First-principles data

SevenNet-l3i5 (machine-learned potential) gives Th2Tl [I4/mcm] a volume of 31.3 Å³/atom.
LDA gives rock-salt BaSe a volume of 34.6 Å³/atom. In experiments on it, the volume is 35.94 Å³/atom (diffraction).
SevenNet-0 (machine-learned potential) predicts that HfZrCSe [R3m] (+2.4% biaxial strain in the (0001) plane) has a volume of 16.9 Å³/atom.
GGA-PBEsol gives SrHfP2 [R-3m] a volume of 21.9 Å³/atom.
LDA gives RuMoGeSi3 [P4mm] a volume of 13.3 Å³/atom.
PET-MAD-S 1.6 (machine-learned potential) gives Ag3Cu3Sn2 [Pm] (+1.6% biaxial strain in the (001) plane) a volume of 16.6 Å³/atom.
vdW-DF2 gives Cd2Al2O5 [P-3m1] (at 4 GPa) a volume of 11.6 Å³/atom.
GGA-PBEsol gives Ge2Sb2Se5 [Cm] a volume of 25.2 Å³/atom.
GGA-PBE gives Sn2Si4C5Ge [Pm] (+1% uniaxial strain along [100]) a volume of 14.0 Å³/atom.
PET-OMat-S (machine-learned potential) gives PbRuP2 [R3m] (at 2 GPa) a volume of 22.5 Å³/atom.
AM05 gives Ba2ZrTiSe6 [Pmm2] (at 6 GPa) a volume of 24.8 Å³/atom.
PW91 predicts that Cd2AsCl [P3m1] has a volume of 30.8 Å³/atom.
WC predicts that Hf4ZrO10 [C2/m] has a volume of 10.7 Å³/atom.
GGA-PBE predicts that Al2CS [P3m1] has a volume of 15.8 Å³/atom.
PET-OMAD-S+D3(BJ) (machine-learned potential) predicts that stannite Cu2CdSnSe4 [I-42m] has a volume of 23.2 Å³/atom. As measured, it has a volume of 24.26 Å³/atom (diffraction).
GGA-PBEsol predicts that TaCrN2 [P4/mmm] (+1.5% biaxial strain in the (001) plane) has a volume of 9.9 Å³/atom.
r²SCAN gives Hg5SSe3Te [Imm2] a volume of 30.0 Å³/atom.
r²SCAN predicts that Ga4PN3 [P-43m] has a volume of 13.4 Å³/atom.
PET-OMAD-S+D3(BJ) (machine-learned potential) gives ScAl5N6 [R32] a volume of 10.1 Å³/atom.
r²SCAN gives Li3Al5 [P2/m] a volume of 16.0 Å³/atom.
PET-MAD-S 1.6 (machine-learned potential) gives Sn5C3 [P-43m] a volume of 20.2 Å³/atom.
PBE+U gives PbHgS2 [P3m1] a volume of 31.4 Å³/atom.
MACE-MPA-0 (machine-learned potential) predicts that Ag3AuCu2Sn2 [Amm2] has a volume of 18.0 Å³/atom.
LDA predicts that Li2BiF5 [I4/m] (remark: doubtful: the cell may not be fully relaxed) has a volume of 14.9 Å³/atom.